DFT results

compound  space group  case  experiment  method  remark  result
ThPd  Pnma, orthorhombic  +1% isotropic strain within the (001) plane  -  DFT-r2SCAN  -  density of states N(E) averaged over approximately E_F ± 0.2 eV 0.817 states/eV per atom; strain energy 1.063 meV atom⁻¹; mean in-plane stress σ_∥ (positive = tensile) 0.642 GPa
InGa₃Te₄  P3m1, trigonal  +3% isotropic strain within the (0001) plane  -  PBE+D3(BJ)  -  strain energy 12.17 meV atom⁻¹; mean in-plane stress σ_∥ (positive = tensile) 2.017 GPa
InGa4AlP6  Cm  +1.5% biaxial strain in the (100) plane, other dimensions held  -  HSE06@PBE  -  calculated lowest direct bandgap 2.080 eV
SnGeSi2O8  Immm  -  -  DFT-PBEsol  -  directionally averaged hole effective mass (harmonic mean) 1.310 m_e
Ag2BiAsO6  R3  -  -  MACE-MPA-0 (machine-learned potential)  doubtful: it relaxed to a cell whose proportions differ from the given one's by over 8%  lowest q = 0 optical phonon frequency ν_opt (minus sign if imaginary) 51.20 1/cm
SnSi2O6  C2  +1.2% biaxial strain in the (100) plane  -  SevenNet-l3i5 (machine-learned potential)  -  strain energy 0.777 meV atom⁻¹; mean in-plane stress σ_∥ (positive = tensile) 0.698 GPa
willemite-II Si₃N₄  -  -  Si3N4 (P63/m): bulk modulus = 270 GPa (equation of state)  MACE-MPA-0 (machine-learned potential)  -  incompressibility 259 GPa
HfZr₂TiSi₈  Cm, monoclinic  -  -  DFT-PBE  -  formation enthalpy -0.60 eV/atom
AuScSTe  R3m, rhombohedral  -  -  optB86b-vdW  doubtful  density of states N(E) averaged over approximately E_F ± 0.2 eV 0.051 states/eV per atom
HfTaC₂  C2/m, monoclinic  ordered C2/m structure  -  DFT-r2SCAN  -  calculated E_g 0.00 eV
YSc₄N₅  C2/m, monoclinic  -  -  MACE-MPA-0 (machine-learned potential)  without LO-TO splitting  highest phonon wavenumber at q = 0 (without LO–TO splitting) 613 1/cm
InGa₄P₅  R3m, rhombohedral  -  -  DFT-PBE  -  directionally averaged hole effective mass (harmonic mean) 0.234 m_e
YAl₅N₆  R32, rhombohedral  -  -  DFT-PBE  without LO-TO splitting  highest phonon wavenumber at q = 0 (without LO–TO splitting) 777 1/cm
Ag₆ZnSn  Pmm2, orthorhombic  -1.2% isotropic strain within the (100) plane  -  AM05  -  density of states N(E) averaged over approximately E_F ± 0.2 eV 0.318 states/eV per atom
InGaAlSb₃  P3m1, trigonal  under uniaxial strain of +1.5% in the [11̄00] direction  -  DFT-PBEsol  -  lattice parameter a 4.471 Å; cell parameter along the c axis 10.84 Å; ρ 5.158 g/cc; mean NN distance 2.684 Å; smallest first-neighbour distance of antimony 2.658 Å; distance from Sb to its farthest first-shell neighbor 2.811 Å
CoNi₂Si₆  I4/mmm, tetragonal  under uniaxial strain of +1% in the [100] direction  -  GFN1-xTB (tight binding)  -  V/N 14.5 Å3/atom
CdZn₃O₄  R3m, rhombohedral  -  CdZn3O4 (alloy, P63mc): band gap = 2.46 eV (film, near-band-edge luminescence)  PW91  -  calculated lowest direct bandgap 0.176 eV
MoCrGe₂S₂  P2/m, monoclinic  +1.5% isotropic strain within the (001) plane  -  DFT-PBEsol  -  distance from S to its farthest first-shell neighbor 2.326 Å; ε_zz (z normal to the (001) plane) -1.689 %
Mg₃ZrSn₂O₉  P3̄m1, trigonal  -  -  SevenNet-l3i5 (machine-learned potential)  without LO-TO splitting  highest phonon wavenumber at q = 0 (without LO–TO splitting) 890 1/cm
Ca₆VCo₃O₁₂  C2, monoclinic  -  -  DFT-r2SCAN  -  magnetization M 0.09 μB/atom
SnSiC₂  P6₃mc, hexagonal  -1.6% isotropic strain within the (0001) plane  -  HSE06@PBE  -  calculated lowest direct bandgap 3.020 eV
Pb₂SnTiS₆  Amm2, orthorhombic  -  -  DFT-r2SCAN  doubtful: it includes the strain energy of another functional's geometry  formation enthalpy -0.72 eV/atom
CaCl₂  P4₂/mnm, tetragonal  -  -  DFT-PBE  doubtful: the result may have an error that comes from the set-up or the analysis  electron effective mass m* 0.64 m_e
GaVCGe  R3m, rhombohedral  -  -  PET-OMAD-S (machine-learned potential)  -  V/N 15.1 Å3/atom